{"formula": "NiWO4 (nickel tungsten oxide)", "sg": "P2/c", "expt.": "ordered moment = 2.25 μB (for Ni, by neutron diffraction, on a single crystal)", "xc": "PBEsol+U", "remark": "not the ground state", "maximum site-projected spin moment [μ_B]": 1.773}
{"formula": "VSeBr", "sg": "P2_1/m", "case": "at p = 2 GPa", "xc": "rVV10", "remark": "doubtful: it relaxed to a cell whose proportions differ from the given one's by over 8%", "maximum site-projected spin moment [μ_B]": 0.104}
{"formula": "K2EuCdBiSb", "sg": "I212121", "xc": "HSE06", "maximum site-projected spin moment [μ_B]": 6.968}
{"formula": "Cs2V2Br5Cl", "sg": "Amm2", "xc": "BLYP+U", "remark": "not the ground state", "maximum site-projected spin moment [μ_B]": 2.711}
{"formula": "Cu2SnGeO6", "sg": "Pmm2", "xc": "v2-sregTM", "remark": "not the ground state", "maximum site-projected spin moment [μ_B]": 0.665}
{"formula": "CoC2N2S2", "sg": "C2/m", "case": "at p = 2 GPa", "expt.": "CoC2N2S2 (C2/m) at ambient pressure: ordered moment = 3.018 μB (for Co, 1.5 K, powder neutron diffraction)", "xc": "PBEsol+SOC", "maximum site-projected spin moment [μ_B]": 0.856, "largest orbital moment magnitude on any atom [μ_B]": 0.033}
{"formula": "SrGdO4 (strontium gadolinium oxide)", "sg": "Cm", "case": "using the SrLaO4 cell parameters", "xc": "HSE06", "maximum site-projected spin moment [μ_B]": 6.900}
{"formula": "LiSrCuCl6 (lithium strontium copper chloride)", "sg": "P312", "xc": "TM", "maximum site-projected spin moment [μ_B]": 0.768}
{"formula": "MgVO3", "sg": "Cmcm", "xc": "PBEsol+U", "maximum site-projected spin moment [μ_B]": 1.038}
{"formula": "TiMnAl2", "sg": "P4/mmm", "xc": "HSE06", "maximum site-projected spin moment [μ_B]": 3.874}
{"formula": "Ba2LaRuO6 (barium lanthanum ruthenium oxide)", "sg": "R-3", "case": "-0.75% (0001) biaxial strain", "expt.": "unstrained Ba2LaRuO6 (P-1): ordered moment = 1.96 μB (powder, for Ru, neutron diffraction)", "xc": "r2SCAN+rVV10", "remark": "not the ground state", "maximum site-projected spin moment [μ_B]": 2.086}
{"formula": "CrTiSi3C5", "sg": "P3m1", "case": "+1% (0001) biaxial strain", "xc": "r2SCAN", "maximum site-projected spin moment [μ_B]": 1.954, "strain energy [meV/atom]": 3.126, "mean in-plane stress (negative in compression) [GPa]": 4.450}
{"formula": "K2MnCl4Br2", "sg": "I4/mmm", "case": "-1.2% (001) biaxial strain", "xc": "r2SCAN+rVV10", "maximum site-projected spin moment [μ_B]": 3.118}
{"formula": "Mg3Mn3Se4Te2", "sg": "P3m1", "case": "+3% (0001) biaxial strain", "xc": "PBEsol", "remark": "not the ground state", "maximum site-projected spin moment [μ_B]": 4.388, "strain energy [meV/atom]": 10.26, "mean in-plane stress (negative in compression) [GPa]": 1.989}
{"formula": "CoCrF6 (cobalt chromium fluoride)", "sg": "R-3", "xc": "HSE06", "remark": "not the ground state", "maximum site-projected spin moment [μ_B]": 3.354}
{"formula": "TiWS2Te2", "sg": "P-6m2", "xc": "SCAN", "maximum site-projected spin moment [μ_B]": 0.146}
{"formula": "AgCuF6 (silver copper fluoride)", "sg": "R-3", "case": "+2.4% (11-20) biaxial strain", "xc": "AM05", "remark": "doubtful: a missing or small moment may come from starting with too little spin, or none", "maximum site-projected spin moment [μ_B]": 0.000}
{"formula": "Cu2MnSiSe4", "sg": "I-42m", "case": "on the lattice of Cu2CdSiSe4", "xc": "SCAN", "maximum site-projected spin moment [μ_B]": 4.419}
{"formula": "Mg2Er", "sg": "Fd-3m", "expt.": "Mg2Er (P63/mmc): ordered moment = 7.6 μB (for Er, 3.7 K, neutron powder diffraction)", "xc": "PBEsol", "maximum site-projected spin moment [μ_B]": 2.416}
{"formula": "InGeCrF6", "sg": "P3", "case": "+1.5% [11-20] uniaxial strain, lateral dimensions fixed", "xc": "rVV10", "maximum site-projected spin moment [μ_B]": 2.473, "strain energy [meV/atom]": 0.705, "uniaxial normal stress (compression negative) [GPa]": 0.911}
{"formula": "Rb2MnCl4", "sg": "I4/mmm", "expt.": "ordered moment = 4.4 μB (tetragonal, for Mn, 4.2 K)", "xc": "r2SCAN+rVV10", "maximum site-projected spin moment [μ_B]": 4.531}
{"formula": "PbRuTeO6", "sg": "P312", "case": "at p = 2.5 GPa", "xc": "CAM-B3LYP", "maximum site-projected spin moment [μ_B]": 1.334}
{"formula": "MnPtO3 (manganese platinum oxide)", "sg": "R-3", "xc": "SCAN", "maximum site-projected spin moment [μ_B]": 4.421}
{"formula": "VMoSSe3", "sg": "P3m1", "xc": "r2SCAN+D3(BJ)", "maximum site-projected spin moment [μ_B]": 1.067}